Computed values

Calculations on SnS2 (tin disulfide) (Fd-3m, no. 227) with SevenNet-0 (machine-learned potential) yield a lowest optical phonon at the zone centre (negative if imaginary) of 45.10 cm⁻¹.

With PBEsol, we obtain for a sheet of MoS2 a lattice constant a of 3.140 Å, a mean distance to the nearest neighbour of 2.391 Å, a height between the outermost atoms of 3.119 Å, a shortest distance from Mo to its first shell of neighbours of 2.391 Å and a longest distance from Mo to its first shell of neighbours of 2.391 Å.

With r²SCAN, we obtain for W3NbS6Se2 (P3m1, no. 156) a calculated band gap of 0.00 eV.

As measured, Fe (Im-3m) has a volume of 11.64 Å³/atom (10 K, diffraction). Calculations on bcc iron (Im-3m, no. 229) with r²SCAN yield a volume of 11.8 Å³/atom.

Calculations on In3GaTe4 (I422) (+1.5% biaxial strain in the (001) plane) with PBEsol yield a volume of 30.1 Å³/atom.

Calculations on NiBr2 (nickel bromide) (R-3m, no. 166) with r2SCAN0 yield a net magnetic moment of 0.67 μB/atom.

With MACE-MPA-0 (machine-learned potential), we obtain for Pt2AlCu9 (P4/mmm, no. 123) an elastic constant C44 of 85.96 GPa.

Calculations on a sheet of NbSe2 (+0.75% biaxial strain in its plane) with GFN1-xTB (tight binding) yield a density of states within about 0.2 eV of the Fermi level of 1.593 states/eV per atom, an energy relative to the unstrained cell of 0.635 meV/atom and a mean in-plane stress, positive in tension of 0.409 N/m.

With PBE+D3(BJ), we obtain for 2H-tungsten diselenide (P63/mmc, no. 194) (ε_[1-100] = -0.8%, uniaxial) a lowest optical phonon at the zone centre (negative if imaginary) of 26.76 cm⁻¹.

With PBE, we obtain for LiMg6GaO8 (P4/mmm, no. 123) (ε_[110] = +1%, uniaxial) (remark: without LO-TO splitting) a highest zone-center phonon frequency of 643 cm-1.

With r²SCAN, we obtain for ScCu4Al8 (I4/mmm, no. 139) a formation energy of -0.31 eV/atom.

Calculations on FeCo2Si6 (P-3m1, no. 164) with SevenNet-l3i5 (machine-learned potential) yield a bulk modulus of 182 GPa.

Calculations on FePt2Ni (P2/m, no. 10) with EAM (force field) yield a shear modulus (Hill average) of 54.93 GPa, a Young's modulus (Hill average) of 151.5 GPa, a Poisson's ratio (Hill average) of 0.379, a longitudinal speed of sound in a polycrystal of 4.124 km/s, a transverse speed of sound in a polycrystal of 1.821 km/s and an elastic Debye temperature of 262.6 K.

In experiments on Bi2Te2Se (R-3m), the band gap is 0.29 eV (maximum of Bi2Te3-Bi2Se3 solid solutions, near this composition). With HSEsol, we obtain for Bi2Te2Se (R-3m, no. 166) a calculated band gap of 0.32 eV.

Calculations on Cu3GeTe (Pmmm) with PET-OMAD-S (machine-learned potential) (remark: without LO-TO splitting) yield a highest zone-center phonon frequency of 301 cm-1.

Calculations on Mg5Hg3 (P63/mcm) (+3% shear strain between [1-100] and [11-20]) with PBE (remark: doubtful) yield a density of states within about 0.4 eV of the Fermi level of 0.318 states/eV per atom and an energy relative to the unstrained cell of 1.655 meV/atom.

With SevenNet-l3i5 (machine-learned potential), we obtain for ScTaO4 (scandium tantalate) (P21/c, no. 14) a shear modulus (Hill average) of 92.29 GPa, a Young's modulus (Hill average) of 239.2 GPa, a Poisson's ratio (Hill average) of 0.296, a longitudinal speed of sound in a polycrystal of 6.954 km/s, a transverse speed of sound in a polycrystal of 3.744 km/s and an elastic Debye temperature of 540.8 K.

Calculations on Sc2InN3 (Immm, no. 71) (pressure: 2 GPa) with HSEsol yield a calculated smallest direct gap of 2.810 eV.

With r²SCAN, we obtain for MgZn2O3 (Cc, no. 9) (remark: doubtful: it includes the strain energy of another functional's geometry) an energy relative to the Imm2 order of -0.098 meV/atom.

Experiment gives MoWSe4 (alloy, P63/mmc) a smallest direct gap of 1.56 eV (optical absorption at room temperature). Calculations on MoWSe4 (P-3m1, no. 164) with PBE+D3(BJ) yield a calculated smallest direct gap of 1.317 eV.

With r²SCAN, we obtain for CrB2 (chromium diboride) (P6/mmm, no. 191) (same cell size and shape as MoB2) a net magnetic moment of 0.75 μB/atom.

Measurements on La2CoTiO6 (P21/c) find an ordered moment of 2.88 μB (for Co, 1.5 K, neutron powder diffraction). Calculations on La2CoTiO6 (P4/mmm) with PBE yield a density of states within about 0.2 eV of the Fermi level of 0.160 states/eV per atom, a spin polarisation near the Fermi level of 6.80 % and a largest spin moment on one atom of 0.618 μB.

With RPBE, we obtain for MnAl (Pm-3m) (remark: not the ground state) a volume of 13.9 Å³/atom.

With SCAN, we obtain for Hf4Al2CN (P-3m1, no. 164) a density of states within about 0.2 eV of the Fermi level of 0.334 states/eV per atom.

Calculations on MoWTe4 (P-6m2, no. 187) with rev-vdW-DF2 yield a density of 8.605 g/cm³, a mean distance to the nearest neighbour of 2.734 Å, a lattice constant a of 3.535 Å, a lattice constant c of 14.09 Å and a mean distance from the W site to its 6 nearest neighbours of 2.737 Å.

With PBEsol, we obtain for MnCoAsBr (P3m1, no. 156) (pressure: 4 GPa) a net magnetic moment of 0.62 μB/atom.

With PBEsol, we obtain for FeSi-type osmium monosilicide (P213, no. 198) (+2% biaxial strain parallel to (111), zero out-of-plane strain) (remark: without LO-TO splitting) a highest zone-center phonon frequency of 473 cm-1.

Calculations on VAl2P3O12 (C2, no. 5) with PBE+U yield a formation energy of -2.96 eV/atom.

Calculations on RbZnF3 (Pm-3m) (on the lattice of RbCdF3) with r²SCAN yield a calculated smallest direct gap of 4.581 eV.

Calculations on GaAl2B3N6 (P3m1, no. 156) (pressure: 4 GPa) with r2SCAN+rVV10 yield a lattice constant a of 2.780 Å, a lattice constant c of 14.36 Å, a density of 4.150 g/cm³, a mean distance to the nearest neighbour of 1.715 Å, a shortest distance from N to its first shell of neighbours of 1.564 Å and a longest distance from N to its first shell of neighbours of 1.929 Å.

Calculations on Cs2HF (R-3m, no. 166) (+2.4% uniaxial deformation along [0001], cell otherwise fixed) with PBEsol yield a calculated smallest direct gap of 3.244 eV.

Calculations on Nd2ZnTiO6 (P4/mmm, no. 123) with HSEsol yield a net magnetic moment of 0.60 μB/atom.